First-principles data

## NaCrSe2 (P-3m1), at 1.5 GPa
WC results
magnetic moment per atom: 0.75 Bohr magnetons per atom
measured: NaCrSe2 (R-3m) at ambient pressure: saturation moment per atom 0.75 μB (single crystal, in a saturating field, 2 K, SQUID magnetometry)

## RhAgNiAl5 (P3m1)
PET-OMat-S (machine-learned potential) results
V/N: 15.5 Å3/atom

## ordered Mg0.8Hg0.2S0.4Te0.6 (Cm, No. 8)
LAK results
hole effective mass (harmonic mean over directions): 0.629 mₑ

## zinc titanium nitride (I-42d, No. 122)
MACE-MPA-0 (machine-learned potential) results
K0: 150 GPa

## Lu3NiGa2In3 (P-62m, No. 189)
DFT (r2SCAN) results
V/N: 20.5 Å3/atom

## RbPuCO5 (P63/mmc)
DFT (r2SCAN) results
remark: doubtful
electron effective mass m*: 8.34 mₑ

## As4GeS8 (F-43m, No. 216)
vdW-DF3-opt2 results
remark: without LO-TO splitting
ω_max(Γ): 352 cm⁻¹

## ScZr4TiSi4 (P4/m, No. 83)
DFT (r2SCAN) results
V/N: 18.2 Å3/atom

## gray elemental selenium
HSE06@PBE results
calculated lowest direct bandgap: 1.692 eV
measured: smallest direct gap 1.95 eV (at an unstated temperature)

## Ca3Au2Zn2Sb4 (P-3m1, No. 164)
DFT (PBEsol) results
V/N: 24.9 Å3/atom

## C10H10Br4N2Pt (C2/m, No. 12), shear strain of +3% between the [001] and [010] directions
rVV10 results
electron effective mass m*: 2.80 mₑ

## ordered Sr0.5Ca0.5Ti2O5 (P1, No. 1), under biaxial strain of -1% in the (100) plane
DFT (r2SCAN) results
remark: doubtful
hole effective mass (harmonic mean over directions): 3.374 mₑ

## WTi2Al3 (Amm2, No. 38), under uniaxial strain of +2.4% in the [001] direction
DFT (r2SCAN) results
longest W–neighbour distance in the first coordination sphere: 2.928 Å
average strain perpendicular to the loading direction: -0.824 %

## TiMo2TaSi4 (Pmm2), +1.2% biaxial strain in the (100) plane
DFT (r2SCAN) results
cell length a: 3.083 Å
b lattice parameter: 8.054 Å
cell parameter along the c axis: 4.842 Å
density: 7.362 g/cm^3
average nearest-neighbor distance: 2.603 Å
shortest Si–neighbor distance in the first coordination shell: 2.569 Å

## HfAu2 (I4/mmm, No. 139), at p = 6 GPa
WC results
electronic density of states near the Fermi level (within about 0.2 eV): 0.471 states/eV per atom
⟨vF⟩: 2.959 10⁵ m/s

## HfNbSe2Te2 (C2/m), -1% biaxial strain in the (100) plane
rev-vdW-DF2 results
electronic density of states near the Fermi level (within about 0.2 eV): 0.491 states/eV per atom
E_strain: 1.937 meV per atom
half-trace of the in-plane stress tensor (compression negative): -1.150 GPa

## LaZrPd6 (P4/mmm), +0.75% uniaxial strain along [100]
rSCAN results
electronic density of states near the Fermi level (within about 0.2 eV): 0.180 states/eV per atom

## Sr4Bi2Se (I4/mmm)
DFT (r2SCAN) results
minimum optical phonon frequency ω_min at the Γ point (imaginary modes negative): -28.22 cm⁻¹

## Ti2PdNiSi4 (Pm, No. 6), under uniaxial strain of -1.2% in the [010] direction
BEEF-vdW results
electronic density of states near the Fermi level (within about 0.2 eV): 0.419 states/eV per atom
E_strain: 0.732 meV per atom
stress along the uniaxial loading direction (positive for tension): -1.272 GPa

## RePd6Au2 (C2/m, No. 12)
DFT (PBEsol) results
V/N: 14.9 Å3/atom

## La2SeO5 (Aem2, No. 39)
rVV10 results
enthalpy of formation: -2.70 eV per atom

## Lu2Pd3ZnSi4 (P-4m2)
DFT-LDA results
remark: doubtful
electronic density of states near the Fermi level (within about 0.2 eV): 0.308 states/eV per atom

## VCu (Pm-3m), on the lattice of VRu
hybrid DFT (HSE06) results
K0: 150 GPa

## tungsten(IV) oxide (I41/amd, No. 141)
rev-vdW-DF2 results
V/N: 10.9 Å3/atom
measured: WO2 (P21/c): volume 11.09 Å³/atom (diffraction)